Calculated properties

With hybrid DFT (HSE06), we obtain for ordered PbTe0.5S0.5 (Pmmm, orthorhombic) an energy of formation of -0.5 eV per atom. With DFT (PBEsol), we obtain for I substituting for S (site 1 of 3) in Mo4S3Te5 (P1) (1 in 6) a theoretical widest gap near the Fermi level of 0.284 eV and a theoretical gap between filled and empty levels of 0.000 eV. Calculations on a 2D sheet of NbPtS2Se2 (Pm, monoclinic) (2 monolayers) with HSE06+D3(BJ) yield a theoretical band gap of 0.0 eV. With hybrid DFT (HSE06), we obtain for a neutral Cd vacancy defect (VCd) (site 4 of 4) in MgCd2S2Se (Cm, monoclinic) (simulation box of 36 atoms) a mean outward shift of the defect site's first shell of neighbours of -0.312 Å and a largest shift of a host atom of 0.892 Å. With PET-OMat-S (machine-learned potential), we obtain for a (100)-oriented surface of CaPd2Zn2 (I4/mmm, tetragonal) (film 6.1 angstroms in thickness) a surface energy of 0.9 J/m². Calculations on Ti2CdC MAX phase with hybrid DFT (HSE06) yield a density of states within about 0.4 eV of the Fermi level of 0.416 states/eV per atom. Calculations on PbBiO2F (P21/m, monoclinic) with DFT (r2SCAN) yield a lattice constant a of 6.553 Å, a lattice constant b of 3.854 Å and a lattice constant c of 7.806 Å. With mBEEF, we obtain for a neutral Nb-on-Zr antisite (NbZr) (site 1 of 2) in Zr2Ti2NbN5 (R3m, rhombohedral) (relative to the pure elements, supercell of 40 atoms) (remark: doubtful: it includes the strain energy of another functional's geometry) a defect formation energy of 1.3 eV. With HISS, we obtain for a 2D sheet of PbCdSn2S4 (Pm, monoclinic) (1-layer slab) a theoretical smallest direct gap of 1.153 eV and a hole mass (harmonic mean over directions) of 0.273 m_e. With PET-OMAD-S (machine-learned potential), we obtain for HfPdZn4 (P4/mmm, tetragonal) a volume of 15 Å³ per atom. With r²SCAN+rVV10, we obtain for RuAgF6 (P-31c) a largest spin moment on one atom of 1.768 μB. With r²SCAN+D4, we obtain for a (100)-oriented surface of Ba2Sr8Mg (C2/m, monoclinic) (film 8.3 angstroms in thickness) a density of states within about 0.2 eV of the Fermi level of 1.422 states/eV per atom. Calculations on the (110) surface of Zr2TiAl (Fm-3m) (7.2 Å film) with HSEsol yield a theoretical band gap of 0.0 eV. With hybrid DFT (HSE06), we obtain for In substituting for Sn (next to 3 Mg and 6 Yb) in YbMgSn (P31m) (1 in 9) (remark: 4f levels left out) a theoretical widest gap near the Fermi level of 0.270 eV and a theoretical gap between filled and empty levels of 0.000 eV. With hybrid DFT (HSE06), we obtain for zinc-blende lithium chloride a volume of 21 Å³ per atom. Experimentally, LiCl (Fm-3m) has a volume of 17.00 Å³/atom (diffraction). With DFT (r2SCAN), we obtain for Au3In3BiSb2 (P3m1) (remark: doubtful) a density of states within about 0.2 eV of the Fermi level of 0.385 states/eV per atom.